Simulation summary

Crystal, Symmetry, System, Theory, Remark, Theoretical band-gap energy [eV], expt.
ordered In0.75Ga0.25As0.5P0.5, #25, -, r2SCAN+D3(BJ)-ATM, -, 0.72, -
Al2InN4Y, #82, +1.5% biaxial strain in the (001) plane, B3PW91, -, 3.28, -
wurtzite CdSe, P63mc, -0.75% uniaxial strain along [11-20], TPSS, -, 0.80, "unstrained CdSe (hexagonal, P63mc): band gap = 1.74 eV"
Nb2PtTa2, #8, +2.4% uniaxial strain along [010], HISS, -, 0.00, -
CoGe2Ir, #31, -, LDA, -, 0.00, -
Cd3S2Te, #119, -, HSE, -, 1.42, -
ordered Cs0.5Rb0.5VN2, #216, -, HSE, -, 1.30, -
Al3AsInN3, #6, -, LAK, -, 0.00, -
Ga2LaSc, #123, +0.5% uniaxial strain along [001], HISS, -, 0.00, -
hexagonal LiO, -, +4.5% shear strain between [0001] and [11-20], HSE, -, 4.34, "unstrained LiO (P63/mmc): optical gap = 3.0 eV (powder, 295 K, UV/Vis diffuse reflectance)"
CuGaI4, #82, at 0.5 GPa, HSE, -, 3.04, -
Al3Co2Mn, #123, -, HSE, -, 0.00, -
ordered Cs0.5Rb0.5In0.5Ga0.5O2, #82, at 3 GPa, optB88-vdW, -, 2.27, -
ZrBiSe, Immm, on the lattice of ZrSbSe, HSE, -, 0.00, -
GeZn2, #225, on the lattice of Zn2Si, LDA, -, 0.00, -
BaSbAs, Amm2, at 4.5 GPa, r2SCAN+SOC, -, 0.00, -
PuCl3, P63/m, "+4.5% biaxial strain in the (0001) plane, other dimensions held", HSE, doubtful, 0.00, -
CuKS, #63, -, r²SCAN, -, 0.85, -
AgAlTe2, #122, at 4 GPa, WC, -, 1.40, AgAlTe2 (I-42d) at ambient pressure: band gap = 2.3 eV
CPb8Si7, #160, -, optB88-vdW, -, 0.00, -
Ag3I4Li, #121, -, GGA-PBEsol, -, 1.83, -
Cs2O4PbZn2, #12, -, TASK, -, 2.75, -
CdNa2OTe, #123, -, HSE, -, 0.46, -
CoMn2Sn, #216, -, r²SCAN, -, 0.00, -
CLaSc, #59, -, HSE, -, 0.00, -
AlIr3V2, #123, -, LAK, -, 0.00, -
Co3Hf2Ir, #166, -, r2SCAN+rVV10, -, 0.00, -
CsRbK2I4, P2/m, at 4 GPa, B1WC, -, 5.21, -
As2Cr, #12, -, HSE, -, 0.00, -
NiTiAl2, P3m1, -, HSE, -, 0.00, -
Bi6Ga5In, #156, at 8 GPa, optPBE-vdW, -, 0.00, -
ZnHfN2, I-42d, -, HSE, -, 3.25, -